Computed values

In the lab, Co (Fm-3m) shows a C12 of 160 GPa (298 K) and a C44 of 92 GPa (298 K). In the lab, Co (cubic close-packed (fcc), nanocrystalline, Fm-3m) shows an ordered moment of 1.8 μB (film, 21.6 nm, for Co, 300 K, SQUID magnetometry). r2SCAN predicts that face-centered cubic cobalt has an elastic stiffness coefficient c12 of 177.3 GPa, an elastic stiffness coefficient c44 of 171.1 GPa and a largest atomic spin magnetic moment of 1.870 μB.
When Ni (Fm-3m) is measured, the C12 is 147 GPa (cubic, single crystal, 298 K), the C44 is 124.7 GPa (cubic, single crystal, 298 K), the ordered moment is 0.6 μB (fcc, for Ni, 0 K, neutron diffraction), the Poisson's ratio is 0.312 (polycrystal, 293 K, soft), the longitudinal speed of sound is 5850 m/s and the transverse speed of sound is 3 km/s (isotropic). PBEsol gives nickel (Fm3̄m) an elastic stiffness coefficient c12 of 183.1 GPa, an elastic stiffness coefficient c44 of 148.8 GPa, a largest atomic spin magnetic moment of 0.653 μB, a polycrystalline Poisson's ratio ν (Hill average) of 0.296, a longitudinal wave velocity of the polycrystalline aggregate of 6.282 km s⁻¹ and a polycrystalline transverse sound velocity of 3.383 km s⁻¹.